DFT results

Experiment gives PbAl2O4 (P1) a volume of 14.14 Å³/atom (diffraction). When PbAl2O4 in Cm is calculated with DFT-PBE, the mean atomic volume is 16 Å³/atom.
In the lab, BiFeO3 (R3c) shows a volume of 12.46 Å³/atom (298 K, diffraction). When bismuth ferrite (BiFeO₃) in Cm is calculated with r²SCAN+U, the mean atomic volume is 15 Å³/atom.
We ran r²SCAN+rVV10 on Br₆CuPbRb₂ in C2/c and found that its mean atomic volume is 34 Å³/atom.
When Be₂Cl₆Mg in P4̄n2 is calculated with DFT-PBE, the mean atomic volume is 27 Å³/atom.